Simulation summary

Task: estimate the GGA-PBEsol result for rhombohedral NOZr3 (space group R-3).
Answer: mean atomic volume 14.1 Å^3/atom

Q: What does GGA-PBEsol give for rhombohedral indium gallium zinc oxide (InGaZnO4) (space group R3m)?
A: The mean atomic volume is 11.7 Å^3/atom.

Q: What does CHGNet 0.3.0 (machine-learned potential) give for orthorhombic Fe3Ga (space group Immm)?
A: The mean atomic volume is 11.9 Å^3/atom.
Measurements on Fe3Ga (Pm-3m) find a volume of 12.67 Å³/atom (diffraction).

Task: estimate the PET-OMat-S (machine-learned potential) result for tetragonal DyNiSb (space group P4_2/mmc).
Answer: mean atomic volume 22.4 Å^3/atom
When DyNiSb (F-43m) is measured, the volume is 20.92 Å³/atom (diffraction).